{"formula": "InCdF5", "sg": "#15", "xc": "r2SCAN", "bulk modulus [GPa]": 64}
{"formula": "Hf4CaSr3O12", "sg": "#123", "xc": "HSE06", "energy of formation [eV/atom]": -3.39}
{"formula": "As4S4F6", "sg": "#57", "xc": "r2SCAN+rVV10", "bulk modulus [GPa]": 16}
{"formula": "Zn2SiSe4", "sg": "I-4", "case": "(100) surface", "xc": "r2SCAN+rVV10", "surface energy [J/m2]": 0.59}
{"formula": "KNaS2", "sg": "P-62m", "xc": "DD-r2SCANH", "excess of the least direct gap over the band gap by DD-r2SCANH [eV]": 0.45}
{"formula": "InZr", "sg": "#123", "xc": "r2SCAN+rVV10", "net moment [μB/atom]": 0.00}
{"formula": "GaFeU (10-11) surface", "sg": "#189", "xc": "r2SCAN", "surface energy [J/m2]": 1.59}
{"formula": "ZrGeTe", "sg": "#129", "xc": "rev-vdW-DF2", "volume [Å³/atom]": 21.7, "experiment": "volume = 21.42 Å³/atom (diffraction)"}
{"formula": "potassium trivanadate", "sg": "#11", "xc": "r2SCAN+rVV10", "bulk modulus [GPa]": 39}
{"formula": "wurtz-stannite copper zinc silicon sulfide", "xc": "HSE06", "calculated least direct gap [eV]": 2.64, "density [g/cm³]": 3.95, "energy above competing phases [meV/atom]": -24, "experiment": "smallest direct gap = 3.48 eV (wurtz-stannite, single crystal, E parallel to c, extrapolated to 0 K, piezoreflectance), density = 3.97 g/cm³ (orthorhombic wurtz-stannite, calculated from X-ray cell)"}
{"formula": "W8TiAl15O48", "sg": "#149", "xc": "HSE06", "remark": "the magnetic order is undecided", "largest atomic moment [μB]": 0.60, "magnetisation [T]": 0.02}
{"formula": "Al4CaSrO8 (2 0 -1) surface", "sg": "#4", "xc": "r2SCAN", "surface energy [J/m2]": 1.46}
{"formula": "SnBa2S4", "sg": "#14", "case": "sulfur-site vacancy", "xc": "the study of a defect in DD-RSH-CAM (with r2SCAN's lattice and size correction)", "defect's deepest level by DD-RSH-CAM, from the nearer band edge [eV]": 1.76, "anion vacancy's donor level below the conduction-band bottom, by DD-RSH-CAM [eV]": 2.05}
{"formula": "Nb3MnO6", "sg": "#12", "xc": "r2SCAN", "density [g/cm³]": 6.05, "energy above competing phases [meV/atom]": 28, "cohesive energy [eV/atom]": 6.48}
{"formula": "Al5Co6Mn", "sg": "#65", "xc": "r2SCAN", "mean energy of a set of vacancies [eV]": 1.55}
{"formula": "Bi3Sb", "sg": "#160", "xc": "r2SCAN", "net moment [μB/atom]": 0.00}
{"formula": "NiLa3 (0 3 1) surface", "sg": "#62", "xc": "r2SCAN", "work function [eV]": 2.98}
{"formula": "monoclinic zinc diarsenide", "xc": "a search for surface states (r2SCAN)", "remark": "may differ on a face or cut of like energy", "calculated semilocal surface band gap [eV]": 0.52}
{"formula": "Si2BP", "sg": "#29", "xc": "r2SCAN", "shear modulus [GPa]": 97, "Young's modulus [GPa]": 231}
{"formula": "Cu3La", "sg": "#62", "xc": "r2SCAN", "energy of formation [eV/atom]": -0.14}
{"formula": "SnZnCa", "sg": "#194", "xc": "r2SCAN+rVV10", "energy of formation [eV/atom]": -0.57}
{"formula": "ScPt2", "sg": "I41/amd", "xc": "r2SCAN", "calculated band gap [eV]": 0.00, "experiment": "ScPt2 (Laves, Fd-3m): band gap = 0 eV (a metal, no gap)"}
{"formula": "Y8As4S3", "sg": "#12", "xc": "PBEsol", "bulk modulus [GPa]": 83}
{"formula": "SnSr4N4 (0 1 1) surface", "sg": "#2", "xc": "r2SCAN", "surface energy [J/m2]": 0.86}